Computed values

Formula; Symmetry; System; Theory; Remark; Result; experiment
Ge3Si7; I-4m2; -; GGA-PBEsol; -; conduction-band effective mass 0.27 m₀; -
CaPdCu4; F-43m; -; PET-OMAD-S (machine-learned potential); -; "longitudinal sound velocity v_l (polycrystalline) 4.646 km s⁻¹; transverse elastic wave velocity in the polycrystal 2.381 km s⁻¹; θ_D from the mean sound velocity 328.8 K"; -
Sc4SiGe3; Cm; -; rSCAN; doubtful: it includes the strain energy of another functional's geometry; formation energy from the elements -0.90 eV per atom; -
β-C2H2O4; -; -; r2SCAN+D3(BJ); doubtful; "lattice constant c 5.346 angstrom; smallest first-neighbour distance of oxygen 1.011 angstrom"; a = 5.327, b = 6.013, c = 5.446 Å (single crystal, 298 K, single-crystal X-ray diffraction, on the paper's own axes)
CuIn2AsTe2; I-4m2; -; GGA-PBEsol; -; lowest q = 0 optical phonon frequency ν_opt (minus sign if imaginary) 41.43 cm⁻¹; -
FePt2Ni; P4/mmm; uniaxial ε_[001] = -2.25%, ε_⊥ = 0; HSE; "doubtful: the result may have an error that comes from the set-up or the analysis; without LO-TO splitting"; highest-frequency Γ mode without LO–TO splitting 249 cm⁻¹; -
LuTiAl6; P-6m2; -; r²SCAN; -; DOS within ~0.2 eV of E_F 0.477 states/eV per atom; -
Rb2NaKH4; Cmmm; -; HSE; -; calculated minimum direct band gap 3.621 eV; -
Cu2GaBTe4; I-4; +1% uniaxial strain along [100]; SevenNet-l3i5+D3(BJ) (machine-learned potential); -; "energy relative to the unstrained structure 0.264 meV atom⁻¹; uniaxial stress (tension positive) 0.381 GPa"; -
Lu2InBiO6; R3; -; DSH; -; calculated bandgap 4.34 eV; -
C2HgN2S2; P21/c; -; rVV10; without LO-TO splitting; highest-frequency Γ mode without LO–TO splitting 2109 cm⁻¹; C2HgN2S2 (C2/m): highest zone-centre phonon = 2112 cm⁻¹ (Raman spectroscopy)
L12 Ni3Mn; Pm-3m; on the lattice of Ni3Pd; GGA-PBEsol; -; lowest q = 0 optical phonon frequency ν_opt (minus sign if imaginary) 194.9 cm⁻¹; -
MgCuZn2O4; Pmm2; -; rVV10; -; "Hill-averaged shear modulus G_H 23.33 GPa; VRH Young's modulus 62.08 GPa; largest single-site spin moment (m_max) 0.605 Bohr magnetons; Voigt-Reuss-Hill Poisson ratio ν_VRH 0.330; longitudinal sound velocity v_l (polycrystalline) 4.543 km s⁻¹; transverse elastic wave velocity in the polycrystal 2.286 km s⁻¹"; -
Y2SeS2; C2/c; -; r²SCAN; -; conduction-band effective mass 0.47 m₀; -
SiGe; P-6m2; -; GGA-PBEsol; -; "Hill-averaged shear modulus G_H 56.22 GPa; VRH Young's modulus 137.0 GPa; E − E_ZB 7.88 meV atom⁻¹; Voigt-Reuss-Hill Poisson ratio ν_VRH 0.219; empirically predicted hardness H_V 8.489 GPa"; -
InCuSb; F-43m; -; HSE12+SOC; -; calculated bandgap 0.00 eV; -
VZn3; P63/mmc; -; GGA-PBEsol; -; V/N 13.4 Å³/atom; VZn3 (Pm-3m): volume = 14.24 Å³/atom (diffraction)
Mg2HfGe3O10; Cm; -; GGA-PBEsol; -; "relative permittivity ε_r (electronic contribution, averaged over directions) 3.903; long-wavelength index of refraction (isotropic average) 1.976"; -
VPd2Ag; P4/mmm; -; GGA-PBEsol; without LO-TO splitting; highest-frequency Γ mode without LO–TO splitting 275 cm⁻¹; -
Rb2KPdCl2F4; I4/m; -; GGA-PBEsol; -; formation energy from the elements -1.92 eV per atom; -
Rb2CdZnP2; P-6m2; -; BEEF-vdW; -; "Hill-averaged shear modulus G_H 18.80 GPa; VRH Young's modulus 46.42 GPa; single-crystal elastic constant C11 76.44 GPa; single-crystal elastic constant C12 28.68 GPa; single-crystal elastic constant C13 8.18 GPa; single-crystal elastic constant C33 40.38 GPa"; -
HfV2O4; Imma; -; GGA-PBEsol; -; "longitudinal sound velocity v_l (polycrystalline) 6.324 km s⁻¹; transverse elastic wave velocity in the polycrystal 2.973 km s⁻¹; θ_D from the mean sound velocity 463.1 K"; -
GaAl2B2N5; Imm2; at 8 GPa; HSE; -; calculated minimum direct band gap 4.178 eV; -
Ti3ZrRu4; Pmmm; -; DFT-LDA; -; formation energy from the elements -0.69 eV per atom; -